compound & symmetry & case & functional & remark & result & experiment \\
\hline
ZrGeO4 & Cmmm & - & DFT-HSE06 & - & theoretical smallest direct gap 3.078 eV & - \\
SeTeTi & #164 & - & BEEF-vdW & without LO-TO splitting & highest optical phonon frequency at Γ 281 1/cm & - \\
BHg$_{2}$LiSe$_{4}$ & #82 & -3% isotropic strain within the (001) plane & PET-MAD-S 1.6 (machine-learned potential) & - & E$_{strain}$ 10.48 meV per atom; mean biaxial stress (tension positive) -2.499 GPa & - \\
Be$_{2}$Mg$_{2}$Se$_{3}$Te & #160 & ε_[1$\bar{1}$00] = +1%, uniaxial & DFT-PBEsol & doubtful & mean high-frequency relative permittivity 5.918; n$_{avg}$ (long-wavelength limit, mean over directions) 2.433 & - \\
Al$_{2}$C$_{3}$ & #12 & - & DFT-PBEsol & doubtful: it relaxed to a cell whose proportions differ from the given one's by over 8% & volume 9.2 Å^3/atom & - \\
B$_{2}$Co$_{3}$Ho & #191 & ε_[11$\bar{2}$0] = +3%, uniaxial & DFT-HSE06 & - & largest single-site spin moment (m$_{max}$) 3.961 Bohr magnetons & unstrained B2Co3Ho (phase not stated): ordered moment = 5.08 μB (for Ho, 4.5 K, neutron diffraction) \\
Ag2CuGaF6 & C2/m & - & DFT-PBEsol & doubtful: two programs disagree under PBEsol & theoretical smallest direct gap 1.212 eV & - \\
barium orthosilicate & #11 & - & r2SCAN+D3(BJ)-ATM & - & volume 17.3 Å^3/atom & Ba2SiO4 (Pnma): volume = 15.84 Å³/atom (diffraction) \\
CuGaO$_{6}$Si$_{2}$ & #155 & - & DFT-r2SCAN & - & min. optical phonon freq. at Γ (imag. as negative) -175.1 1/cm & - \\
KTlI2 & R3m & - & PET-MAD-S 1.6 (machine-learned potential) & - & single-crystal elastic constant C44 9.83 GPa; VRH Poisson's ratio 0.313; v$_{L}$ (polycrystal) 2.088 km/s; transverse sound velocity v$_{t}$ of the polycrystalline aggregate 1.090 km/s; θ$_{D}$^el 102.5 K & - \\
Co$_{5}$Ti & #65 & - & DFT (LDA) & - & density of electronic states g(E) within roughly 0.4 eV on either side of the Fermi level 1.254 states/eV per atom; spin polarization near the Fermi level -32.07 %; largest single-site spin moment (m$_{max}$) 1.254 Bohr magnetons & - \\
Ti2V3CN4 & P-6m2 & on the lattice of Ti2Nb3CN4 & DFT-PBEsol & - & net spin moment 0.12 μB/atom & - \\
As$_{2}$Mg & #33 & - & DFT-PBEsol & - & theoretical smallest direct gap 1.291 eV & - \\
CdZn2STe2 & I-4m2 & - & GLLB-SC & - & electron effective mass 0.11 mₑ & - \\
CsHgO$_{2}$Rb & #107 & - & DFT-PBEsol & - & B$_{0}$ 26 GPa & - \\
CaGe3S4 & Pm & - & DFT-HSE06 & - & theoretical smallest direct gap 1.092 eV & - \\
antimony(III) phosphate & #63 & - & DFT-r2SCAN & doubtful & harmonic average of the effective mass of holes over crystal directions 0.682 mₑ & - \\
Cu3AgIn & Cm & - & r2SCAN+D3(BJ)-ATM & - & theoretical bandgap energy 0.00 eV & - \\
AlW$_{2}$ & #139 & - & DFT-r2SCAN & - & density 14.05 g cm⁻³; average nearest-neighbor distance ⟨d$_{NN}$⟩ 2.695 Å; a-axis length 3.261 Å; c 8.773 Å; mean distance between the tungsten site and the 14 closest atoms 2.905 Å & - \\
As$_{2}$BiLa$_{3}$ & #164 & - & DFT-HSE06 & - & E$_{form}$ -1.63 eV/atom & - \\
HfRh$_{2}$Zn & #123 & - & DFT-r2SCAN & - & ρλ along the c-axis 32.59 10⁻¹⁶ Ω m² & - \\
Mg$_{2}$TaTi & #123 & - & DFT-HSE06 & doubtful & volume 19.2 Å^3/atom & - \\
Cd$_{2}$Ru & #123 & - & DFT-PBEsol & - & theoretical bandgap energy 0.00 eV & - \\
Ga$_{2}$SiTe & #122 & - & DFT-PBEsol & - & harmonic average of the effective mass of holes over crystal directions 0.130 mₑ; modulus of rigidity (Hill average) 31.46 GPa; Young's modulus (Voigt–Reuss–Hill average) 79.68 GPa; single-crystal elastic constant C11 85.38 GPa; single-crystal elastic constant C12 42.73 GPa & - \\
AuCdCuGeS$_{3}$Te & #1 & - & DFT-r2SCAN & - & E$_{form}$ -0.34 eV/atom & - \\
Cd3ZnSe4 & I-42m & - & r2SCAN+rVV10+SOC & - & volume 26.7 Å^3/atom & - \\
AlMnSn & #107 & - & HISS & - & electron effective mass 0.96 mₑ & - \\
Ca2Cu3 & P-3m1 & - & PET-MAD-S 1.6 (machine-learned potential) & without LO-TO splitting & highest optical phonon frequency at Γ 239 1/cm & - \\
LuNiZn & #189 & - & HISS & - & volume 17.1 Å^3/atom & - \\
BrF$_{2}$Rb & #166 & -1.5% isotropic strain within the (0001) plane & DFT-HSE06 & without LO-TO splitting & highest optical phonon frequency at Γ 477 1/cm & - \\
Ba$_{5}$O$_{15}$Ta$_{4}$ & #164 & +1.6% axial strain along [1$\bar{1}$00] at fixed cross-section & PET-OMat-S (machine-learned potential) & without LO-TO splitting & highest optical phonon frequency at Γ 823 1/cm & - \\
Ag$_{3}$InSr$_{2}$ & #8 & - & DFT-r2SCAN & - & density of electronic states g(E) within roughly 0.2 eV on either side of the Fermi level 0.569 states/eV per atom; orientationally averaged unscreened plasma frequency 3.312 eV; direction-averaged resistivity scaling figure of merit (ρ$_{0λ}$) 20.80 10⁻¹⁶ Ω m² & - \\